DFT results

LiMgBi [P4/nmm] | DFT (PBEsol) | mass per unit volume 5.848 g/cc | average nearest-neighbour interatomic distance 2.886 Å | length of lattice vector a 4.322 Å | cell length c 7.304 Å | average nearest-neighbor distance at the 9-coordinate Bi site 2.984 Å
ScRh6C2Se2 [Pm] | DFT (PBEsol) | DOS within ~0.4 eV of E_F 0.607 states/eV per atom
CdSc4Te7 [P-3m1] | r2SCAN meta-GGA (remark: doubtful: it includes the strain energy of another functional's geometry) | enthalpy of formation -1.22 eV/atom
WTiGe2 [Pmm2] | DFT (PBEsol) | enthalpy of formation -0.20 eV/atom
Ta2Nb3MoC6 [P3m1], ε_biax = -1% in the (11-20) plane | PW91 | DOS within ~0.4 eV of E_F 0.369 states/eV per atom
Ga2PAs [Ima2] | DFT (PBEsol) | energy relative to the ordered P-4m2 structure 0.826 meV atom⁻¹
La5YO9 [R3], ε_biax = +2.4% in the (0001) plane | DFT (PBE) | ε_zz (z normal to the (0001) plane) -2.882 %
MgI2, two-dimensional crystal, in-plane uniaxial ε = +1.6%, ⊥ shortest lattice translation | HSE06@PBE | ionization potential (IP) 6.95 eV
SrAg2Si2 [I4/mmm] | DFT (PBEsol) | atomic volume 19.6 A^3/atom [lab value: volume = 20.11 Å³/atom (diffraction)]
In3P2As [Cm], ε_biax = -1% in the (001) plane | DFT (PBEsol) | atomic volume 26.0 A^3/atom
PbAlAsSe [P4/mmm] | DFT (PBE) | bulk modulus 57 GPa
BaSrMo2O6 [P4/mmm], ε_biax = -2.4% in the (001) plane | PET-OMat-S (machine-learned potential) | atomic volume 13.5 A^3/atom
Pb4SnSe5 [I4/mmm] | DFT (PBEsol) | enthalpy of formation -0.52 eV/atom
Ba2HfZrO6 [P4/mmm], +0.75% strain applied along the [001] axis | DFT (PBEsol) (remark: without LO-TO splitting) | highest Γ-point phonon frequency 701 cm-1
SrSc2HfO6 [P4/mmm] | GW (G₀W₀@PBE) | calculated E_g^dir 2.709 eV
Hf3Mo3Sn2 [R32], -1.2% biaxial strain in the (11-20) plane | r2SCAN meta-GGA | atomic volume 18.5 A^3/atom
GeSn2N4 [P21/m] | MACE-MPA-0 (machine-learned potential) | enthalpy of formation 0.14 eV/atom
CrSb2 [Fdd2] | PET-OMat-S (machine-learned potential) | atomic volume 23.7 A^3/atom [lab value: CrSb2 (Pnnm): volume = 22.59 Å³/atom (diffraction)]
Ag2PbSnS4 [C2/m], -1.6% uniaxial strain along [100] | DFT (PBEsol) | atomic volume 20.1 A^3/atom
Zn2HfSnO6 [R3] | PBE0@PBE | calculated energy band gap 5.33 eV
Cr2WHfN4 [P3m1], ε_biax = -2% in the (0001) plane | SevenNet-l3i5 (machine-learned potential) | elastic strain energy 7.904 meV atom⁻¹ | mean biaxial stress (tension positive) -6.750 GPa
HfTi6N7 [I4/mmm] | DFT-LDA | enthalpy of formation -2.16 eV/atom
SnWO5 [I4mm] | vdW-DF | enthalpy of formation -1.73 eV/atom
tetragonal spinel LiZnNbO4 | DFT (PBE) | enthalpy of formation -2.22 eV/atom
ZrRuSi [P-62m], ε_biax = +2% in the (11-20) plane | DFT (PBEsol) | DOS within ~0.2 eV of E_F 0.453 states/eV per atom | elastic strain energy 13.00 meV atom⁻¹ | mean biaxial stress (tension positive) 6.789 GPa
B2 RuAl [Pm-3m] | MS2 | DOS within ~0.2 eV of E_F 0.800 states/eV per atom | mean magnitude of the group velocity on the Fermi surface 5.522 10⁵ m/s
α-AlF3 [R-3c], at 4 gigapascals | PBE0@PBE | calculated E_g^dir 11.26 eV [lab value: AlF3 (R-3c) at ambient pressure: band gap = 11.0 eV (approximate value)]
alpha-BeCl2 | HSE03 | calculated E_g^dir 7.854 eV
TiSiC2 [P3m1] | PET-OMAD-S (machine-learned potential) | enthalpy of formation -0.12 eV/atom
spinel Y2ZnSe4 | revPBE (remark: doubtful: it includes the strain energy of another functional's geometry) | enthalpy of formation -1.50 eV/atom
Y2TiO5 [Cmcm] | DFT (PBE) | hole effective mass m_h* harmonically averaged over directions 1.557 m₀
Hg4ZnSe5 [R3m], -2% strain applied along the [0001] axis | DFT (PBEsol) | elastic strain energy 2.245 meV atom⁻¹ | stress along the uniaxial loading direction (positive for tension) -1.268 GPa